formula & symmetry & case & method & remark & result & experiment \\
\hline
CaCu5-type YCo$_{5}$ & - & biaxial ε$_{∥}$ = -1.5%, (0001) plane & RPBE & - & density of states within about 0.2 eV of the Fermi level 1.453 states/eV per atom; spin polarisation near the Fermi level -77.45 %; largest spin moment on one atom 1.560 μB & unstrained YCo5 (CaCu5 type, P6/mmm): ordered moment = 1.77 μB (for Co, 2c site, neutron diffraction) \\
ZnFe2S4 & Fd-3m & - & PBEsol & - & net moment 0.3 μB per atom & - \\
Si$_{5}$C & I$\bar{4}$m2, no. 119 & uniaxial [001] strain of +2%, laterally clamped & Tersoff (force field) & doubtful: it relaxed to a cell whose proportions differ from the given one's by over 8% & energy relative to the unstrained cell 4.270 meV/atom; uniaxial stress, positive in tension 4.137 GPa & - \\
Bi$_{8}$Se$_{3}$S & P3m1, no. 156 & - & PET-MAD-S 1.6 (machine-learned potential) & doubtful: it includes the strain energy of another functional's geometry & energy of formation -0.2 eV per atom & - \\
gray selenium & - & uniaxial [11$\bar{2}$0] strain of -2.25%, laterally clamped & PBEsol+D3(BJ) & doubtful: it relaxed to a cell whose proportions differ from the given one's by over 8% & energy relative to the unstrained cell 3.097 meV/atom; uniaxial stress, positive in tension -1.642 GPa & - \\
vanadium ditelluride & - & 2D slab, uniaxial strain ε$_{yy}$ = +2.25%, y in-plane and ⊥ shortest lattice vector & LDA & - & largest spin moment on one atom 0.619 μB & - \\
Lu2Bi2AsCl & P3m1 & - & r2SCAN+D3(BJ) & - & volume 28 Å³ per atom & - \\
C54 titanium digermanide & Fddd, no. 70 & - & optB88-vdW & - & volume 17 Å³ per atom & volume = 15.97 Å³/atom (diffraction) \\